Computed values

| formula | symmetry | case | method | remark | result | observed |
|---|---|---|---|---|---|---|
| Sc2TiZn | P4/mmm | - | GGA-PBEsol | - | average volume per atom 19 Å³/atom | - |
| Hf3TiCN3 | Pm-3m | - | r2SCAN+SOC | - | calculated VBM–CBM gap 0.0 eV | - |
| Ga2Al2AsSb3 | P3m1 | - | rev-vdW-DF2 | doubtful: it includes the strain energy of another functional's geometry | formation energy -0.2 eV atom⁻¹ | - |
| 4H-ZnS | P63mc | +1% uniaxial strain along [11-20] | HSE12 | - | calculated minimum direct band gap 3.754 eV | unstrained ZnS (4H, P63mc): band gap = 3.85 eV |
| Zr4W | I4/m | on the lattice of Ta4W | GGA-PBEsol | - | density of states N(E) averaged over approximately E_F ± 0.2 eV 1.114 states/eV per atom | - |
| 2H-NbS2 | P63/mmc | +2.4% biaxial strain in (0001), no Poisson relaxation | LDA | - | density of states N(E) averaged over approximately E_F ± 0.2 eV 0.944 states/eV per atom; strain-induced change in total energy 15.36 meV/atom; average in-plane stress (tensile positive) 5.847 GPa | - |
| Ag2BiAsO6 | C2 | uniaxial strain ∥ [100]: -1.2% | r²SCAN | - | calculated VBM–CBM gap 0.0 eV | - |
| SrSnS2 | R-3m | - | PET-OMat-S (machine-learned potential) | - | lowest optical-branch frequency at the BZ center (negative for an imaginary mode) 39.45 cm⁻¹ | - |
| Ag2GaAlO4 | I-4 | - | GGA-PBEsol | doubtful: the gap is so narrow that the bands may be inverted | effective mass of electrons 0.23 m0 | - |
| B1 ZnO | - | +1% strain along [001], no Poisson relaxation | GGA-PBEsol | without LO-TO splitting | maximum zone-center phonon frequency (no LO-TO splitting) 237 cm⁻¹ | ZnO (P63mc): highest zone-centre phonon = 552 cm⁻¹ (the silent B1 mode, at 10 K, by inelastic neutron scattering, on a single crystal) |
| Ga2BN2P | Imm2 | - | HSEsol | - | calculated minimum direct band gap 2.323 eV | - |
| L12 Ni3Ge | - | - | LDA+SOC | doubtful: the average over energy may be far from the value at the Fermi level itself, and can even change the other way | density of states N(E) averaged over approximately E_F ± 0.2 eV 0.596 states/eV per atom | - |